Calculated properties

SnLiSc [F4̄3m]
functional: DFT-PBEsol
remark: without LO-TO splitting
maximum zone-center phonon frequency (no LO-TO splitting): 463 1/cm

InCu₂Au [F4̄3m]
functional: SevenNet-l3i5 (machine-learned potential)
remark: without LO-TO splitting
maximum zone-center phonon frequency (no LO-TO splitting): 141 1/cm

VLiO₂ [R3̄m], under uniaxial strain of -3% in the [0001] direction
functional: PET-OMAD-S (machine-learned potential)
remark: without LO-TO splitting
maximum zone-center phonon frequency (no LO-TO splitting): 613 1/cm

AlN [F4̄3m]
functional: PBE+D3
remark: without LO-TO splitting
maximum zone-center phonon frequency (no LO-TO splitting): 657 1/cm
measured: AlN (F-43m): highest zone-centre phonon = 646 cm⁻¹ (film, infrared spectroscopic ellipsometry)

Cu₂Au [P3̄m1]
functional: PET-OMAD-S (machine-learned potential)
remark: without LO-TO splitting
maximum zone-center phonon frequency (no LO-TO splitting): 236 1/cm

NiRu₂Co [P3m1]
functional: PET-OMat-S (machine-learned potential)
remark: without LO-TO splitting
maximum zone-center phonon frequency (no LO-TO splitting): 270 1/cm

hexagonal CdTe, external pressure of 1.5 GPa
functional: DFT-PBE
remark: without LO-TO splitting
maximum zone-center phonon frequency (no LO-TO splitting): 144 1/cm
measured: CdTe (F-43m) at ambient pressure: highest zone-centre phonon = 141 cm⁻¹ (Raman scattering)

SnZrBa₂O₆ [P4/mmm], (110) plane strained biaxially by +1.2%
functional: DFT-PBEsol
remark: without LO-TO splitting
maximum zone-center phonon frequency (no LO-TO splitting): 744 1/cm